First-principles data

compound  space group  system  experiment  method  remark  result
ordered PbZnSe0.5Te1.5  P-4m2, #115  at 3 GPa  -  HSE  doubtful: the gap is so narrow that the bands may be crossed or inverted  theoretical smallest direct gap 1.283 eV
Zr2WRu3Si3  Amm2  -1.5% biaxial strain in the (001) plane  -  r²SCAN  -  cell volume per atom 14.9 Å3/atom
willemite-II silicon nitride  I-43d, #220  under biaxial strain of +1.5% in the (001) plane, other dimensions fixed  unstrained Si3N4 (P63/m): electronic permittivity 4; unstrained Si3N4 (amorphous): refractive index 2 (at 1060 nm, 298 K)  GGA-PBEsol  -  lowest zone-center optical phonon frequency (negative if imaginary) 272.1 cm^-1; direction-averaged optical dielectric constant 4.794; long-wavelength refractive index n∞ averaged over polarisation directions 2.189; birefringence (ne − no) -0.006
magnesium hexafluorostannate  P312, #149  -  -  HSE  -  theoretical bandgap energy 7.51 eV
C7H6N4S  P-1, #2  -  -  vdW-DF-C09  doubtful: it includes the strain energy of another functional's geometry  formation energy 0.11 eV/atom
intermetallic Fe5Pt6Mn  Cmmm, #65  -  -  PET-OMat-S (machine-learned potential)  -  polycrystalline shear modulus in the Voigt-Reuss-Hill approximation 77.84 GPa; polycrystalline Young's modulus (Hill) 203.1 GPa; isotropic Poisson ratio (VRH) 0.305; longitudinal wave velocity of the polycrystalline aggregate 4.337 km s⁻¹; polycrystalline transverse sound velocity 2.299 km s⁻¹; θD^el 316.4 K
In2AlSb3  Cmcm  -  -  GGA-PBEsol  -  formation energy 0.01 eV/atom
BaCdMnZn2As2O2  I4mm, #107  -  -  SevenNet-0 (machine-learned potential)  -  cell volume per atom 18.7 Å3/atom
BaSeP2O8  C2/m, #12  -  -  MS0  -  cell volume per atom 14.0 Å3/atom
CoB2  Pmmn  -  -  r²SCAN  -  theoretical bandgap energy 0.00 eV
Be3Zn3S4Te2  P3m1  +1.5% biaxial strain in the (0001) plane, other dimensions held  -  GGA-PBEsol  -  theoretical smallest direct gap 1.309 eV
MnCo2B4  Immm  -  -  HSE  doubtful  formation energy -0.08 eV/atom
Ba4Al6O12Te  I-43m, #217  lattice fixed to that of Sr4Al6O12Te  -  PBEsol0  -  theoretical smallest direct gap 4.543 eV
intermetallic MgAg5Al4  P4/mmm, #123  -  -  GGA-PBEsol  -  lowest zone-center optical phonon frequency (negative if imaginary) 46.90 cm^-1
Sn4GeTe5  I4  -  -  r²SCAN  -  formation energy -0.21 eV/atom
zirconium platinum iridium silicide Zr2PtIr3Si4  P-4m2, #115  -  -  GGA-PBEsol  without LO-TO splitting  highest Γ-point phonon frequency 508 cm^-1